DFT results

formula & symmetry & system & experiment & theory & remark & calculated energy band gap [eV] \\
\hline
NiYGe$_3$(100) & #65 & 4.0 Å film & bulk NiYGe3 (Cmmm): band gap = 0 eV (a metal, no gap) & HISS & - & 0.00 \\
AlCrF$_6$(11$\bar{2}$0) & #148 & 9.9 Å film & - & HSE06 hybrid DFT & - & 4.44 \\
Hg$_2$Cd$_3$S$_4$Te(100) & #44 & 8.5 Å film & - & HISS & - & 1.89 \\
GaAuZr(110) & #216 & 4.4 Å film & - & GGA-PBEsol & - & 0.00 \\
NbBiO$_4$(110) & #36 & 3.8 Å film & bulk NbBiO4 (phase not stated): band gap = 2.6 eV & HSE06 hybrid DFT & - & 4.37 \\
Li2CaI4 & C2/m & - & - & HSE12s & - & 5.13 \\
LiN$_3$ & #12 & - & - & DFT-LDA & - & 3.62 \\
LaGa2Si2 & P-3m1 & - & - & DFT-LDA & - & 0.00 \\
Cs5H4Br & C2/m & (110) surface, 13.0 Å film & - & r2SCAN meta-GGA & - & 2.69 \\
IrV$_5$(100) & #65 & 8.5 Å film & - & r2SCAN meta-GGA & - & 0.00 \\
Ge$_4$SeTe$_3$(110) & #13 & 10.4 Å film & - & HSE06 hybrid DFT & doubtful: the cells may differ in a second way, such as a distortion that only some of them made, so their differences needn't come from the stated change & 1.26 \\
Cu3ScIn2O6 & C2/m & - & - & HSE06 hybrid DFT & - & 2.43 \\
SnCa$_6$Sr$_6$Si$_5$ & #174 & - & - & r2SCAN meta-GGA & doubtful: the gap is so narrow that the bands may be crossed or inverted & 0.05 \\
Zn$_2$Hf$_3$(110) & #123 & 6.8 Å film & - & HSE06 hybrid DFT & - & 0.00 \\
WTaC$_2$ & - & slab model of the (11$\bar{2}$0) surface, about 7 Å thick, with Mo for the outermost Ta & - & GGA-PBEsol & - & 0.00 \\
Pt$_2$Pd$_2$CoFe$_5$ & #25 & - & - & HSE06 hybrid DFT & - & 0.00 \\
hexagonal Pt$_3$U & - & - & band gap = 0 eV (a metal, no gap) & optB86b-vdW+SOC & - & 0.00 \\
MgBa & #51 & - & - & HSE06 hybrid DFT & - & 0.00 \\
CsRb2MgBr5 & Immm & (100) surface, 7.9 Å film & - & EV93 & - & 2.76 \\
Cu$_5$Ge(100) & #65 & 7.3 Å film & - & HISS & - & 0.00 \\
Cu$_3$RuY$_4$ & - & slab model of the (110) surface, about 7 Å thick & - & HSE06 hybrid DFT & - & 0.00 \\
ReTa$_2$S$_5$Se & #8 & two-dimensional structure, 2 layers & - & rev-vdW-DF2 & - & 0.00 \\
TiNbSi4 & F222 & - & - & GGA-PBEsol & - & 0.00 \\
SnNbY(100) & #129 & 4.2 Å film & - & HISS & - & 0.00 \\
GaInS$_2$ & #140 & - & - & optB88-vdW & - & 0.17 \\
Ti$_3$WO$_8$(010) & #71 & 9.8 Å film & - & HSE06 hybrid DFT & - & 0.00 \\
HfCo$_2$SiGe & #63 & - & - & N12 & - & 0.00 \\
InNaSi$_2$O$_6$ clinopyroxene(001) & - & 7.7 Å film & - & HSE06 hybrid DFT & - & 2.79 \\
ScCo2Al & Pm-3m & - & - & HSE12s & - & 0.00 \\
SrNi2Ge2 & I4/mmm & (101) surface, 3.8 Å film & bulk SrNi2Ge2 (ThCr2Si2 type, I4/mmm): band gap = 0 eV (a metal, no gap) & HSE06 hybrid DFT & - & 0.00 \\
BeZn3SeTe3 & Cm & (010) surface, 8.3 Å film & - & HISS & - & 3.24 \\
Ga$_3$PtSr(100) & #63 & 6.3 Å film & - & HSE06 hybrid DFT & - & 0.00 \\